Computed values

The (11-20) surface of BaOsCoO6 (P312) (7.6 Å film) was studied in GGA-PBEsol, where its calculated energy gap equals 0.46 eV.
Within HSE06 hybrid DFT, tetragonal VNi<sub>2</sub>Ga (I4/mmm) is found to have a calculated energy gap of 0.00 eV.
CaMnReO8 (Cm) was studied in r²SCAN+D3(BJ), where its calculated energy gap equals 2.39 eV.
Within GGA-PBEsol, orthorhombic Ca<sub>3</sub>Cu<sub>2</sub>O<sub>5</sub>(010) (Immm) (t<sub>film</sub> = 5.7 Å) (remark: doubtful: the gap is so narrow that the bands may be crossed or inverted) is found to have a calculated energy gap of 0.08 eV.
The (101) surface of Zr5Te4 (I4/m) (14.3 Å film) was studied in HSE06 hybrid DFT, where its calculated energy gap equals 0.00 eV.
rhombohedral Mg<sub>2</sub>Zn<sub>3</sub>S<sub>4</sub>Te(11-20) (R3m) (t<sub>film</sub> = 7.9 Å) was studied in WC, where its calculated energy gap equals 2.30 eV.
Within HSEsol+SOC, trigonal Sc<sub>3</sub>Sb<sub>2</sub>S (P-3m1) is found to have a calculated energy gap of 0.00 eV.
monoclinic InAu<sub>2</sub>SnBi (C2/m) was studied in HSE06 hybrid DFT, where its calculated energy gap equals 0.00 eV.
orthorhombic Ta<sub>4</sub>Mo<sub>3</sub>Ir (Pmmm) was studied in GGA-PBEsol, where its calculated energy gap equals 0.00 eV.
Within HSE06 hybrid DFT, monoclinic AlGaS<sub>2</sub>Te (Cm) is found to have a calculated energy gap of 0.68 eV.
A 2D slab of monoclinic TeO<sub>3</sub> (tellurium(VI) oxide) (C2/m) (number of layers: 1) was studied in HSE06+D3, where its calculated energy gap equals 4.57 eV. In the lab, bulk TeO3 (VF3-type rhombohedral (phase I, beta-TeO3), R-3c) shows a band gap of 3.25 eV (powder).
A 2D slab of monoclinic HfSeTe (P2<sub>1</sub>/m) (2-layer stack) was studied in HSEsol, where its calculated energy gap equals 0.35 eV.
Within HSE06 hybrid DFT, tetragonal Mg<sub>3</sub>Sc<sub>4</sub>Rh(110) (P4/mmm) (t<sub>film</sub> = 6.9 Å) is found to have a calculated energy gap of 0.00 eV.
Within HSE06 hybrid DFT, monoclinic CaAuGa (C2/m) is found to have a calculated energy gap of 0.00 eV.
Within HSE12, monoclinic AgZnGaTe<sub>3</sub>(010) (Cm) (t<sub>film</sub> = 8.7 Å) is found to have a calculated energy gap of 2.44 eV.
tetragonal Rb<sub>5</sub>Cl<sub>4</sub>I (I4/mmm) was studied in r2SCAN meta-GGA, where its calculated energy gap equals 4.58 eV.
monoclinic NaCd<sub>2</sub>InS<sub>4</sub> (Cm) was studied in DD-r²SCANH, where its calculated energy gap equals 2.81 eV.
A (10-10) slab of Ta<sub>2</sub>Fe<sub>3</sub>Co (~12 Å thick, indexed on the ordered crystal's axes, outermost Fe replaced by Ru) was studied in HSE03, where its calculated energy gap equals 0.00 eV.
CdZn4Se3Te2 (Imm2) was studied in N12-SX, where its calculated energy gap equals 1.87 eV.
monoclinic CuAlSeTe(010) (Cc) (t<sub>film</sub> = 16.3 Å) was studied in HSE06 hybrid DFT, where its calculated energy gap equals 2.15 eV.
Within GW (G0W0@HSE06), orthorhombic GeTiO<sub>4</sub> (Pmmm) is found to have a calculated energy gap of 3.73 eV.
Within r2SCAN meta-GGA, orthorhombic MnFe<sub>7</sub> (Cmmm) is found to have a calculated energy gap of 0.00 eV.
Within M06-SX, monoclinic Zn<sub>2</sub>SnSiP<sub>4</sub> (C2) is found to have a calculated energy gap of 2.18 eV.
A (11-20) slab of Ba<sub>2</sub>Pt (t ≈ 9 Å, outermost Pt atoms replaced with Pd) was studied in sX-LDA, where its calculated energy gap equals 0.00 eV.